DFT results

Within r2SCAN+rVV10, Y4Sb3 (I-43d) is found to have a theoretical VBM–CBM gap of 0.0 eV.
Y2ZrO5 (C2/c) was studied in HSE, where its theoretical VBM–CBM gap equals 4.9 eV.
Within DD-r2SCANH with spin-orbit coupling, SrS2 (I4/mcm) is found to have a theoretical VBM–CBM gap of 3.0 eV. Experimentally, SrS2 (C2/c) has a band gap of 2.47 eV (nanostructure, diffuse reflectance).
Within HSE, triclinic BiNbO4 is found to have a theoretical VBM–CBM gap of 3.9 eV. In the lab, it shows a band gap of 3.36 eV (powder, diffuse reflectance).